First-principles data

NaBa3Hf2Nb2O12 (P-4m2, No. 115) / r2SCAN / volume per atom: 13.8 Å³/atom
Li2Rh3As (P-3m1, No. 164) / r2SCAN / volume per atom: 12.5 Å³/atom
Zn11(CN2)10(OH)F (Imm2, No. 44) / r2SCAN+rVV10 / volume per atom: 12.8 Å³/atom
NbAl4 (Cmcm) / r2SCAN / volume per atom: 15.9 Å³/atom
CuAlS2 (P2_1, No. 4) / HSE06 / volume per atom: 19.2 Å³/atom; vs experiment: CuAlS2 (I-42d): volume = 18.57 Å³/atom (diffraction)
LiInGaAsS2 (Imm2, No. 44) / r2SCAN / volume per atom: 22.7 Å³/atom
CsRb4SnP3 (C2/m) / r2SCAN+rVV10 / volume per atom: 33.2 Å³/atom
RbBa2AlTe4 (Pnma, No. 62) / r2SCAN+rVV10 / volume per atom: 38.0 Å³/atom